{"formula": "Li2MgTiO4", "sg": "I-4m2", "case": "(100) facet, 4.0 Å film", "xc": "DFT-HSE06", "mean distance to the nearest neighbour [Å]": 1.928, "distance between the film's outermost nuclei [Å]": 2.440, "shortest distance between two atoms [Å]": 1.782}
{"formula": "Mo6BiSe8", "sg": "R-3", "xc": "DFT-r2SCAN", "lattice constant a [Å]": 9.626, "lattice constant c [Å]": 11.88}
{"formula": "Au4Cu3", "sg": "I4/mmm", "case": "(100) surface, 5.8 Å film", "xc": "optPBE-vdW", "remark": "doubtful: it includes the strain energy of another functional's geometry", "surface energy [J/m²]": 1.08}
{"formula": "YbNiGa", "sg": "Pnma", "case": "(001) facet, 14.7 Å film", "xc": "DFT-HSE06", "remark": "doubtful: it includes the strain energy of another functional's geometry", "surface energy [J/m²]": 1.12}
{"formula": "LaYRhCu", "case": "(110)-oriented film, about 10 Å thick, with Pr for the outermost La", "xc": "DFT-PBEsol", "work function [eV]": 2.89}
{"formula": "Cu3Nb2O8", "sg": "P-1", "case": "Ru substituting for Cu (Ru(Cu)) (site 1 of 2), 1 in 6", "experimental value": "Cu3Nb2O8 (P-1): band gap 2.5 eV (film, 145 nm, 295 K, UV-vis absorption edge)", "xc": "HISS", "remark": "not the ground state; doubtful: the cell isn't fully relaxed", "theoretical widest gap near the Fermi level [eV]": 1.715, "theoretical gap between filled and empty levels [eV]": 1.715, "net spin moment of the cell [μB]": 5, "largest spin moment on one atom [μB]": 1.358}
{"formula": "calcium nitride", "sg": "C2/m", "case": "Si substituting for N (Si(N)) (site 2 of 3), 1 in 12", "xc": "DFT-HSE06", "lattice constant a [Å]": 14.55, "lattice constant b [Å]": 3.965, "lattice constant c [Å]": 10.07, "mean distance from the doped site to its 7 nearest neighbours [Å]": 2.951, "change in volume per atom [%]": 10.99}
{"formula": "orthorhombic PtSi", "sg": "Pnma", "case": "Mg substituting for Si, 1 in 16", "xc": "r2SCAN+SOC", "density of states within about 0.4 eV of the Fermi level [states/eV per atom]": 0.219}
{"formula": "IrO2", "sg": "Pa-3", "case": "Cd substituting for Ir, 12.5% Cd", "xc": "OFR2", "density of states within about 0.4 eV of the Fermi level [states/eV per atom]": 0.610}
{"formula": "TaMo4CN4", "sg": "P3m1", "xc": "SOGGA", "density of states within about 0.4 eV of the Fermi level [states/eV per atom]": 0.406}
{"formula": "Ti5Al", "sg": "Cmmm", "xc": "DFT-PBEsol", "elastic Debye temperature [K]": 437.1}
{"formula": "NaSrVF6", "sg": "P312", "case": "neutral H interstitial defect (H(i)), 27-atom cell, from the pure elements", "xc": "DFT-r2SCAN", "formation energy [eV]": 1.94}
{"formula": "SrCaTi2N4", "sg": "P4mm", "case": "P substituting for N (P(N)) (site 3 of 3), 1 in 16", "xc": "DFT-HSE06", "theoretical widest gap near the Fermi level [eV]": 1.846, "theoretical gap between filled and empty levels [eV]": 1.846}
{"formula": "RhZn2Al6", "sg": "P-62m", "case": "(10-10) surface, 18.4 Å film", "xc": "r2SCAN+D3(BJ)-ATM", "surface energy [J/m²]": 1.12}
{"formula": "Sr2Ga3", "sg": "Fdd2", "case": "(100) facet, 15.6 Å film", "xc": "PBEsol+D3(BJ)", "remark": "doubtful: it includes the strain energy of another functional's geometry", "surface energy [J/m²]": 1.05}
{"formula": "Mn2Al3Si2", "sg": "Cm", "xc": "DFT-r2SCAN", "formation energy [eV per atom]": -0.16}
{"formula": "ScTaRuIr", "sg": "F-43m", "case": "neutral Ta-site vacancy (V(Ta)), 32-atom cell, from the pure elements", "xc": "PET-OMat-S (machine-learned potential)", "formation energy [eV]": 1.07}
{"formula": "Pd6S", "sg": "P-31c", "case": "Pt substituting for Pd (Pt(Pd)), 1 in 36", "xc": "DFT-r2SCAN", "lattice constant a [Å]": 5.088, "lattice constant c [Å]": 9.576, "mean distance from the doped site to its nearest neighbour [Å]": 2.228, "change in volume per atom [%]": 0.048}
{"formula": "Ga2Al6N4SbAs3", "sg": "Cm", "xc": "DFT-PBEsol", "theoretical band gap [eV]": 0.00}
{"formula": "Rh2Sn3", "sg": "P63/mmc", "case": "(11-20) facet, 6.3 Å film", "xc": "DFT-r2SCAN", "mean distance to the nearest neighbour [Å]": 2.639, "distance between the film's outermost nuclei [Å]": 4.427, "shortest distance between two atoms [Å]": 2.594}
{"formula": "TiVMo2N4", "sg": "P-6m2", "case": "S substituting for N (S(N)) (next to 3 Mo and 3 V), 1 in 16", "xc": "PET-MAD-S 1.6 (machine-learned potential)", "substitution energy [eV]": 1.53}
{"formula": "Sc3Ge4", "sg": "Cmcm", "case": "neutral Ge on the Sc site (Ge(Sc)) (8-fold site), 42-atom cell, Sc-rich", "xc": "PET-OMAD-S (machine-learned potential)", "formation energy [eV]": 4.58}
{"formula": "ZrTiAg", "sg": "P4/nmm", "case": "(110) facet, 9.8 Å film", "xc": "PBEsol+DMFT", "largest lasting moment of a d shell in the paramagnet [μB]": 0.400, "largest instantaneous moment of a d shell [μB]": 1.719, "mass enhancement of the quasiparticles": 1.152}
{"formula": "Mo3S3SeTe2", "sg": "Cm", "case": "ultrathin sheet, 2 layers", "xc": "vdW-DF3-opt1", "remark": "doubtful", "electron affinity [eV]": 3.70}